First-principles data

Calculations on triclinic Rh4Au2Ni5 (No. 2) (keeping the Co2Rh4Ni5 lattice) with PBEsol+DMFT yield a largest local d moment surviving at long times in the paramagnet of 0.229 μ_B, a largest instantaneous d-shell magnetic moment of 1.258 μ_B and a ratio of the quasiparticle effective mass to the band mass of 1.589. With rMS-RPBEl, we obtain for monoclinic RhSnTe (No. 14) a computed E_g^dir of 0.429 eV. Calculations on tetragonal ZrRhAl5 (No. 123) with HSEsol yield a near-Fermi-level density of states (DOS, window half-width ≈ 0.2 eV) of 0.236 states/eV per atom. With r2SCAN, we obtain for cubic Sr2CoWO6 (No. 225) (keeping the Ba2CoWO6 lattice) a near-Fermi-level density of states (DOS, window half-width ≈ 0.2 eV) of 0.502 states/eV per atom, an electron spin polarization in an energy window around E_F of -100 % and a maximum site-projected spin moment of 2.705 μ_B. As measured, unstrained Sr2CoWO6 (P21/c) has an ordered moment of 2.35 μB (powder, for Co, 4 K, neutron diffraction). Calculations on monoclinic Y2Bi4O9 (No. 12) with MACE-MPA-0 (machine-learned potential) yield an average volume per atom of 16 Å^3/atom. Calculations on trigonal BaAlAsPO8 (No. 156) with PBEsol yield an average volume per atom of 14 Å^3/atom. With HSE06, we obtain for tetragonal Mn2IrRh2PtAl2 (No. 115) a computed band gap of 0.0 eV. With GW (G₀W₀@r²SCAN), we obtain for Cu2CdSiS4 (I-42m) a computed band gap of 1.8 eV. When Cu2CdSiS4 (orthorhombic, Pmn21) is measured, the band gap is 2.45 eV. With r2SCAN, we obtain for IrCo2Ni8 (C2/m) a magnetic moment of 0.9 μ_B/atom. Calculations on tetragonal CoNiCu6 (No. 123) with r2SCAN yield a magnetic moment of 0.2 μ_B/atom. Calculations on hexagonal PuS (No. 194) (relaxed from the NiAs structure type) with PBEsol+SOC yield a near-Fermi-level density of states (DOS, window half-width ≈ 0.2 eV) of 2.630 states/eV per atom, a maximum site-projected spin moment of 4.925 μ_B, a max. abs. orbital moment on a single atom of 2.202 μ_B and an energy relative to the Pm-3m phase of -72.67 meV per atom. With PET-OMAD-S (machine-learned potential), we obtain for triclinic Sn3Ge3SeS3Te2 (No. 1) (P1 chemical order, 50% hetero-pairs) a formation energy from the elements of -0.3 eV atom⁻¹. Calculations on KNaSrCaI6 (R3) (+2% uniaxial strain along [11-20], other dimensions held) with HSE06 yield a computed band gap of 5.1 eV. Calculations on TaHfW2 (Fm-3m) with PBEsol yield a near-Fermi-level density of states (DOS, window half-width ≈ 0.2 eV) of 1.079 states/eV per atom, a ⟨v_F⟩ of 5.954 10⁵ m/s, an isotropic shear modulus μ (Hill approximation) of 75.94 GPa, a Hill-averaged Young's modulus of 204.9 GPa, a c11 of 323.8 GPa and a c12 of 178.0 GPa. With HSE06, we obtain for rhombohedral PbSi8C (No. 160) (remark: without LO-TO splitting) a highest phonon wavenumber at q = 0 (without LO–TO splitting) of 754 cm^-1. With OFR2, we obtain for trigonal Mg6S2SeTe3 (No. 156) (remark: doubtful: it includes the strain energy of another functional's geometry) a formation energy from the elements of -1.1 eV atom⁻¹.